Q: What does optB86b-vdW give for CaCo2BP (I4mm)?
A: The cell volume per atom is 13 Å³/atom.

Task: estimate the MS-B86bl result for WFe3Si2 (P4/mmm).
Answer: cell volume per atom 11 Å³/atom

Q: What does r2SCAN give for LaIrSiP (P4/nmm)?
A: The cell volume per atom is 20 Å³/atom.

Q: What does MACE-MPA-0 (machine-learned potential) give for Ge3SnTe4 (R-3m)?
A: The cell volume per atom is 28 Å³/atom.

Task: estimate the r2SCAN result for InAl3P4 (P-43m).
Answer: cell volume per atom 22 Å³/atom

Q: What does MACE-MPA-0 (machine-learned potential) give for MgYNO (P4/mmm)?
A: The cell volume per atom is 13 Å³/atom.

Q: What does PET-OMat-S (machine-learned potential) give for B-V2O5 (C2/c) (ε_biax = +1.5% in the (010) plane)?
A: The cell volume per atom is 11 Å³/atom.
In the lab, unstrained V2O5 (Pmmn) shows a volume of 12.80 Å³/atom (292 K, diffraction).

Task: estimate the PET-OMat-S (machine-learned potential) result for NbAg4 (I4/m).
Answer: cell volume per atom 18 Å³/atom